Calculated properties

formula	space group	system	measured	method	remark	result
red zinc diphosphide	-	+4.5% shear strain between [001] and [100]	-	r2SCAN	-	elastic strain energy 6.090 meV atom⁻¹; σ_shear 2.199 GPa
Mg3ZnGe2O8	P-3m1	-	-	SCAN+rVV10	doubtful: it includes the strain energy of another functional's geometry	E_form -2.37 eV/atom
YCd2BiO6	R3	-	-	evGW0@r2SCAN	-	calculated bandgap energy 2.94 eV
alpha-PbO2-type germanium dioxide	-	-0.75% biaxial strain in the (001) plane	unstrained GeO2 (rutile, P42/mnm): band gap 4.68 eV	HSE06	-	calculated bandgap energy 4.14 eV
AlScGa	P63/mmc	-	-	PBEsol	without LO-TO splitting	maximum zone-center phonon frequency (no LO-TO splitting) 275 cm-1
PbNbO3	Pm-3m	-	-	MACE-MPA-0 (machine-learned potential)	-	Voigt–Reuss–Hill shear modulus 46.56 GPa; modulus of elasticity (Hill average) 128.3 GPa; elastic stiffness constant C11 269.1 GPa; elastic stiffness constant C12 129.0 GPa; elastic stiffness constant C44 35.23 GPa; polycrystalline Poisson's ratio ν (Hill average) 0.378
W3MoS4O4	Pm	-2% uniaxial strain along [100]	-	rVV10	-	elastic strain energy 5.705 meV atom⁻¹; stress along the uniaxial loading direction (positive for tension) -6.097 GPa
Be2SeS	Imma	-	-	HSE06+D3	-	highest Gamma-point phonon wavenumber of the calculated cell 692.5 cm-1; mixing enthalpy with respect to P4/nmm BeSe and P4/nmm BeS 1.268 meV atom⁻¹
VNi	P21/m	+0.8% uniaxial strain along [010]	-	HSE06	-	lowest zone-centre optic mode frequency (negative when imaginary) 122.4 cm-1
ScTi2InC	P4/mmm	-	-	HSE06	-	bulk modulus B 142 GPa
CuC2N2Se2	P-1	on the lattice of CuC2N2S2	-	HSE06+D3(BJ)	-	net magnetization 0.14 μB/atom
CsRbTe2	Pmc21	-1% biaxial strain in the (001) plane	-	PET-OMat-S+D3(BJ) (machine-learned potential)	-	lowest zone-centre optic mode frequency (negative when imaginary) 29.09 cm-1
Ba2ZrPbO6	Fm-3m	+0.5% uniaxial strain along [111]	-	HSE06+BSE	-	BSE refractive index at 589 nm 2.230
V2Al	I4/mmm	-	-	PET-MAD-S 1.6 (machine-learned potential)	without LO-TO splitting	maximum zone-center phonon frequency (no LO-TO splitting) 341 cm-1
AlGa2P2Sb	Cm	+1% biaxial strain in the (100) plane	-	PBEsol	-	elastic strain energy 2.105 meV atom⁻¹; average in-plane stress (σxx + σyy)/2 (tensile > 0) 1.484 GPa
CdSn2As2	R-3m	+1.5% shear strain between [11-20] and [1-100]	-	r2SCAN	-	mean nearest-neighbor separation 2.785 Å; shortest Sn–neighbor distance in the first coordination shell 2.759 Å; longest Sn–neighbour distance in the first coordination sphere 2.762 Å
BaGd2O3	C2/m	-	-	PBEsol	-	bulk modulus B 117 GPa
chalcopyrite zinc tin phosphide	I-42d	+3% uniaxial strain along [110], other dimensions held	-	r2SCAN	-	mean nearest-neighbor separation 2.429 Å; shortest Zn–neighbor distance in the first coordination shell 2.395 Å; longest Zn–neighbour distance in the first coordination sphere 2.422 Å
In4AsPSb2	Cm	+1.2% shear strain between [010] and [100]	-	r2SCAN0	-	calculated minimum direct band gap 1.228 eV; elastic strain energy 0.318 meV atom⁻¹; σ_shear 0.281 GPa
V3AuCu	I4mm	-	-	PBEsol	-	ρ(300 K) 43.9 μΩ-cm
TiSn2Se6	R-3	-	-	mBEEF	doubtful: it includes the strain energy of another functional's geometry	E_form -0.48 eV/atom
MgZr3N	Pmmm	-	-	MACE-MPA-0 (machine-learned potential)	-	Voigt–Reuss–Hill shear modulus 28.28 GPa; modulus of elasticity (Hill average) 77.05 GPa; polycrystalline Poisson's ratio ν (Hill average) 0.362; polycrystalline longitudinal sound velocity 4.917 km/s; shear sound speed (polycrystalline) 2.283 km/s; Debye temperature from elastic wave velocities 286.4 K
MgB	R-3m	-	-	PBEsol	-	elastic stiffness constant C13 16.29 GPa; elastic stiffness constant C33 174.1 GPa; elastic stiffness constant C44 23.38 GPa; polycrystalline Poisson's ratio ν (Hill average) 0.230
ScMo2Al4	I4/mmm	-	-	MS1	-	E_form -0.37 eV/atom
Ga2NAs	R3m	-	-	HISS	-	calculated bandgap energy 0.00 eV
Fr2AgInCl6	Fm-3m	-	-	r2SCAN+D3(BJ)	-	E_form -1.71 eV/atom
YGaO2S	P4mm	-	-	DSH	-	calculated bandgap energy 4.07 eV
BaZnNiGa	R3m	-	-	r2SCAN+rVV10	-	atomic volume 22.5 Å3/atom
TaNi5	P-62m	-4.5% uniaxial strain along [0001]	-	OFR2	-	elastic strain energy 23.98 meV atom⁻¹; stress along the uniaxial loading direction (positive for tension) -14.62 GPa
HfRuNiZn	Pmmm	-	-	r2SCAN	-	atomic volume 14.3 Å3/atom
tetragonal potassium niobate	-	-	KNbO3 (orthorhombic perovskite, Amm2): formation enthalpy -1336 kJ/mol (powder, 298 K, oxide melt solution calorimetry with thermochemical cycle)	HSE06	-	E_form -2.59 eV/atom
Ta2W2MoN5	P3m1	+1.6% uniaxial strain along [0001]	-	PBEsol	-	near-Fermi-level density of states (DOS, window half-width ≈ 0.2 eV) 0.415 states/eV per atom; elastic strain energy 4.676 meV atom⁻¹; stress along the uniaxial loading direction (positive for tension) 9.527 GPa